hybrid DFT (HSE06) gives ordered Cs0.5Li0.5CaReO5 (Cmcm) a theoretical band-gap energy of 3.21 eV.
DFT (r2SCAN) gives H_i in HfMn (Pm-3m) a ΔM_tot of the cell on adding one H atom of 4.53 μ_B and a drop in the cell's total magnetization with one H atom added of -4.53 μ_B.
DFT (r2SCAN) predicts that Zn5Ga16Si3As24 (P2) has a net magnetic moment μ of 0.00 μB/atom.
DFT (r2SCAN) gives Ni8O7 (P2_1/m) a cell volume per atom of 9.2 Å^3/atom.
DFT (r2SCAN) predicts that Bi(IO3)3 (P2_1/c) has a cell volume per atom of 15.7 Å^3/atom. In the lab, Bi(IO3)3 (P21/c) shows a volume of 15.37 Å³/atom (diffraction).
r2SCAN+rVV10 gives LiCa4GaAs2Te3 (P21/c) a net magnetic moment μ of 0.00 μB/atom.
r2SCAN+U+rVV10 predicts that CaNi9O10 (P4/mmm) has a ρ of 6.35 g/cm3 and an energy above the convex hull of competing phases of 55 meV atom⁻¹.
hybrid DFT (HSE06) predicts that Zn2Ti5O12 (P6_3mc) has a cell volume per atom of 11.0 Å^3/atom.
DFT (r2SCAN) predicts that ZnRe2N4 (Pnnm) has a theoretical band-gap energy of 0.62 eV.
DFT (r2SCAN) predicts that Sc6Ti7N12 (R-3) has a ρ of 4.81 g/cm3, an energy above the convex hull of competing phases of 32 meV atom⁻¹, an atomization energy per atom of 6.56 eV per atom and a density of states at the Fermi energy of 0.35 per eV per atom.
r2SCAN+rVV10 predicts that Cs2Ta(O2)F5 (P1) has a net magnetic moment μ of 0.00 μB/atom.
r2SCAN+rVV10 gives Sc2O (P-3m1) a bulk elastic modulus of 114 GPa.
DFT (r2SCAN) gives Li2ZrN2 (P63mc) a theoretical min. direct gap of 2.09 eV.
DFT (r2SCAN) gives a (131)-oriented surface of LaCoGe2 (Cmcm) a r2SCAN energy change on adsorption of NH3 without dissociation of -0.84 eV.
HSE06, as a correction to r2SCAN+rVV10 predicts that a (001)-oriented surface of K2Ba2MgHf2O5F6 (P4/nmm) (against: CdTe) has an ionization energy I from DFT-HSE06 of 4.75 eV and a depth of the HSE06 conduction band minimum below the vacuum level of -0.46 eV.
DFT (r2SCAN) predicts that a (10-10)-oriented surface of BaMnO2 (P3_121) has a surface energy γ of 1.01 J/m2.
DFT (r2SCAN) predicts that Ir2Ga2Ge (Pbcn) has a shear modulus G of 85 GPa and a modulus of elasticity in tension of 220 GPa.
r2SCAN+rVV10 gives ordered In0.25Al0.75Sb (Pmm2) a net magnetic moment μ of 0.00 μB/atom.
DFT (r2SCAN) predicts that Co5Cu3Al7Si (R3m) has a cell volume per atom of 11.8 Å^3/atom.
DFT (LDA) predicts that pyrite-type rhodium ditelluride (compare: structure) has a DFT-LDA bandgap E_g of 0.00 eV. Measurements on RhTe2 (Pa-3) find a band gap of 0 eV (pyrite type, a metal, no gap).
DFT (PBEsol) gives the (100) surface of Hf4ReZn3 (Pmmm) a surface energy γ of 2.14 J/m2.
DFT (r2SCAN) predicts that the (2-21) surface of Ni7Rh2O10 (P-1) has a H2O adsorption energy (r2SCAN) of -1.03 eV, a NH3 adsorption energy (r2SCAN) of -1.51 eV and a r2SCAN adsorption energy difference (H2O minus NH3) of 0.48 eV.
r2SCAN+rVV10 predicts that Bi4Sb3Br21 (R3) has a net magnetic moment μ of 0.00 μB/atom.
HSEsol predicts that Pm31ZnN31S (Cm) has a formation energy from the elements of -1.57 eV per atom.